LuAgSn (P6$_3$mc, no. 186) | r²SCAN | volume 22.8 Å³/atom
BaTl$_2$S$_2$ (R$\bar{3}$m, no. 166) | r²SCAN+rVV10 | volume 30.9 Å³/atom
Y$_2$Se$_3$ (Fddd, no. 70) | PET-MAD-S 1.6 (machine-learned potential) | volume 28.9 Å³/atom
SrGa$_2$S$_4$ (I422, no. 97) | r²SCAN (remark: doubtful: two programs disagree under PBEsol) | volume 23.8 Å³/atom
SnPtS$_4$ (P2/m, no. 10) | PET-MAD-S 1.6+D3(BJ) (machine-learned potential) | volume 20.7 Å³/atom
BaPdGe (P2$_1$3, no. 198) | PBEsol | volume 25.5 Å³/atom
Cu4Al4Te3SeS4 (P1) | PET-MAD-S 1.6+D3(BJ) (machine-learned potential) | volume 21.5 Å³/atom
Al$_3$BNP$_3$ (Cm, no. 8) | HSE06 | volume 15.5 Å³/atom
Au$_2$In (Cmc2$_1$, no. 36) | PET-OMAD-S (machine-learned potential) | volume 19.1 Å³/atom
ordered NaCdAs$_{0.25}$P$_{0.75}$ (P$\bar{4}$3m, no. 215) | PBEsol | volume 21.6 Å³/atom
Ba4CaZn (P4/mmm) | r²SCAN+SOC | volume 50.8 Å³/atom
Ta4W5 (I4/mmm) | r²SCAN+D3(BJ)-ATM | volume 16.6 Å³/atom
AuAg5 (P4/mmm) | EAM (force field) | volume 17.0 Å³/atom
Sn5GeN8 (R-3m) | LDA | volume 12.8 Å³/atom
Na$_2$LaSbTe$_2$S$_2$ (P2/m, no. 10) | r²SCAN | volume 29.3 Å³/atom
RbAgH$_2$Br$_4$ (I222, no. 23) | HSE06 | volume 29.5 Å³/atom
V5Ir (Cmmm) | PET-OMat-S (machine-learned potential) | volume 13.5 Å³/atom
Pd$_8$ZnIn$_2$ (C2/m, no. 12) | PBEsol | volume 15.3 Å³/atom
Pd$_2$Au$_2$AgCu$_2$ (C2/m, no. 12) | r²SCAN | volume 15.0 Å³/atom
Nb$_4$PdPt$_3$Ge$_4$ (Pm, no. 6) | HSEsol | volume 15.5 Å³/atom
TaCr2 (I41/amd) | PBEsol | volume 13.4 Å³/atom; vs measured: TaCr2 (P63/mmc): volume = 14.11 Å³/atom (diffraction)
WMoS2Se2 (P2/m) | rVV10 | volume 19.9 Å³/atom
tetragonal H$_4$NBr | PET-MAD-S 1.6+D3(BJ) (machine-learned potential) | volume 10.9 Å³/atom; vs measured: volume = 11.70 Å³/atom (diffraction)
Na$_5$SbO$_5$ (C2/m, no. 12) | PBEsol | volume 13.1 Å³/atom
CaY$_2$Au$_2$ZnIn$_3$ (Imm2, no. 44) | N12 | volume 22.3 Å³/atom
ZrSe$_5$ (Cmcm, no. 63) | rev-vdW-DF2 | volume 26.3 Å³/atom
Pb$_4$O$_2$SBr$_2$ (C2/m, no. 12) | r²SCAN | volume 26.1 Å³/atom
ordered AlAs$_{0.375}$P$_{0.125}$Sb$_{0.5}$ (R$\bar{3}$m, no. 166) | PET-MAD-S 1.6 (machine-learned potential) | volume 20.6 Å³/atom
InAu$_2$Sb (P4/mmm, no. 123) | PET-MAD-S 1.6 (machine-learned potential) | volume 23.0 Å³/atom
Fe$_4$B$_3$ (C2/c, no. 15) | PBEsol | volume 8.3 Å³/atom
Ta3Nb2VC6 (C2/m) | r²SCAN | volume 10.9 Å³/atom
Cs$_2$AuH$_5$ (I4mm, no. 107) | PBEsol | volume 22.2 Å³/atom